Bi3SbV4O16 (space group P2), -0.8% biaxial strain in the (100) plane; r2SCAN; strain energy per atom: 0.901 meV/atom; mean in-plane normal stress in the tension-positive convention: -1.048 GPa
BaAu2Bi4 (space group Cmmm); rev-vdW-DF2; formation energy from the elements: -0.33 eV atom⁻¹
Li2CuBiS4 (space group Pc); LC-ωPBE; calculated E_g: 5.55 eV
Mn3AuN (space group P-4m2); PBEsol+SOC; largest atomic spin magnetic moment: 2.931 Bohr magnetons; largest magnitude of the atomic orbital moment μ_L: 0.028 Bohr magnetons
K2H4CoS2O10 (space group P-1); PBEsol; formation energy from the elements: -1.49 eV atom⁻¹
Pd6AlSb (space group Amm2); HSE06; calculated E_g: 0.00 eV
divanadium pentoxide (space group Pmma), fixed Ta2O5 cell; r2SCAN; near-Fermi-level density of states (DOS, window half-width ≈ 0.4 eV): 0.215 states/eV per atom
TiAu2In (space group P4/mmm); WC; magnetic moment per atom: 0.19 μB per atom
MgCrF5 (space group C2/c), FM configuration; MGGAC; magnetic moment per atom: 0.43 μB per atom
Na2MnSnSe4 (space group I-4); PBEsol+SOC; magnetic moment per atom: 0.00 μB per atom
Sc2Ga2SnO8 (space group C2/m); r2SCAN; calculated E_g: 3.83 eV
ordered Nb0.8Ta0.2W (space group P4/mmm); v2-sregTM (remark: doubtful); k (589 nm): 3.190
BaMgAsH (space group P4/nmm); PBEsol; Θ_D (elastic): 284.0 K
Ga4Al3Sb4As3 (space group R3m); PET-OMAD-S (machine-learned potential); bulk modulus B_0: 54 GPa
CBrN (space group Pmmn), fixed CClN cell; HISS; calculated E_g (direct): 6.851 eV
Pb2AlNbO6 (space group Fm-3m), fixed Ba2AlNbO6 cell; r2SCAN; calculated E_g: 3.00 eV
ordered Ta1.5Nb0.5O5 (space group Cm); TM (remark: doubtful); average electron effective mass: 0.45 m_e
C3H9ClPb (space group P21/m); PBEsol+D3(BJ) (remark: doubtful); harmonic mean of the directional hole effective masses: 2.736 m_e
CoAu2PdIn (space group P3m1); MACE-MPA-0 (machine-learned potential); bulk modulus B_0: 99 GPa
SrMgO4 (space group C2); PBEsol; formation energy from the elements: -1.78 eV atom⁻¹
Cu4Ba2SrCaBi4 (space group C2/m); TM; near-Fermi-level density of states (DOS, window half-width ≈ 0.4 eV): 0.216 states/eV per atom
TaWC2 (space group Imm2); PBEsol; formation energy from the elements: -0.24 eV atom⁻¹
CrPd4Au3 (space group I4/mmm), without spin polarization; LDA (remark: doubtful: it includes the strain energy of another functional's geometry); total energy with respect to the ferromagnetically initialized calculation: 735.6 meV per Cr atom
carbon ditelluride (space group Pnma); HSE06+D3 (remark: without LO-TO splitting); highest-frequency Γ mode without LO–TO splitting: 1138 cm^-1
NbZrN2 (space group P-6m2); HSE06; calculated E_g: 0.00 eV
InGeP (space group P63mc), -4.5% (11-20) biaxial strain, out-of-plane dimension fixed; PBEsol; reflectance R at λ = 589 nm: 70.72 %; n at 589 nm: 2.923; k (589 nm): 4.954; n at 193 nm: 0.568; k (193 nm): 2.478
SbGaSe2Te (space group R3m), pressure: 4 GPa; r²SCAN+D3(BJ); ΔV/V_0: -7.979 %
Re5FeCo4 (space group P4/mmm); PBEsol (remark: doubtful); magnetic moment per atom: 0.03 μB per atom
ordered MgSi0.5Ge0.5PAs (space group P1), P1 configuration, 58% heteroatomic pairs; HSE06; calculated E_g: 1.97 eV
zincblende copper monochloride; GFN1-xTB (tight binding); mean atomic volume: 20.9 A^3/atom [expt.: volume = 19.90 Å³/atom (diffraction)]
α-CF4 (space group C2/c), at 0.5 GPa; rVV10 (remark: doubtful: two programs disagree under rVV10); mean atomic volume: 12.0 A^3/atom [expt.: CF4 (C2/c) at ambient pressure: volume = 13.32 Å³/atom (diffraction)]
ScSnBr5 (space group Immm); PET-MAD-S 1.6 (machine-learned potential); mean atomic volume: 36.1 A^3/atom